Sn₃Se₂S₂O₂, two-dimensional crystal; r2SCAN+D3(BJ); ionization potential 6.59 eV
Re2RuPtSi2 (Pmn21); RPBE (remark: doubtful: it includes the strain energy of another functional's geometry); formation energy -0.21 eV per atom
MgSb₂O₆ (No. 12); PET-OMAD-S (machine-learned potential); volume 12.5 Å³ per atom [experiment: MgSb2O6 (P42/mnm): volume = 10.97 Å³/atom (diffraction)]
scandium tantalum oxide (ScTaO₄) (No. 109), neutral Ta-site vacancy (V_Ta), 36-atom host supercell, chemical potentials taken from the elemental phases; DFT-PBE; formation energy 17.50 eV
BiSbSeTe₂, neutral Se-site vacancy (V_Se) (next to 1 Bi and 2 Sb) in a sheet, 20-atom supercell; SCAN (remark: doubtful); ionization potential 5.05 eV
rock-salt PbSe, (001) face, 6.2 Å thick; HSE06@PBE; electron affinity 2.93 eV [experiment: PbSe (Fm-3m): electron affinity = 4.2 eV]
ZrTiP2Cl2, Ga substituting for Ti in a sheet, 1 in 6; DFT-r2SCAN; lattice constant a 3.617 Å; lattice constant b 6.296 Å; height between the outermost atoms 3.468 Å; mean distance from the doped site to its 6 nearest neighbours 2.996 Å; change in area per atom 1.376 %
theta-TaN (P-6m2); DFT-PBEsol; lattice constant a 2.924 Å; lattice constant c 2.871 Å; density 15.23 g/cm³; mean distance to the nearest neighbour 2.216 Å; shortest distance between two atoms 2.216 Å [experiment: a = 2.933, c = 2.864 Å (WC type, formed under pressure); TaN (phase not stated): density = 13.7 g/cm³]
platinum nickel silicide (PtNiSi₂) (No. 26), (010) face, 5.7 Å thick; DFT (LDA); density of states within about 0.2 eV of the Fermi level 0.581 states/eV per atom
ordered In₀.₅Ga₀.₅Te (No. 166); DFT-PBE; density of states within about 0.2 eV of the Fermi level 0.427 states/eV per atom; mean Fermi velocity 9.167 10⁵ m/s
GeBiSbSe4 (R3m); rev-vdW-DF2; lattice constant a 4.065 Å; lattice constant c 39.00 Å; density 6.420 g/cm³; mean distance to the nearest neighbour 2.824 Å; mean spacing of the layers 13.00 Å
barium chloride (BaCl₂) (No. 62), neutral Cl-site vacancy (V_Cl) (3-fold site), 24-atom supercell; DFT-PBEsol; mean outward shift of the defect site's first shell of neighbours 0.028 Å; largest shift of a host atom 0.051 Å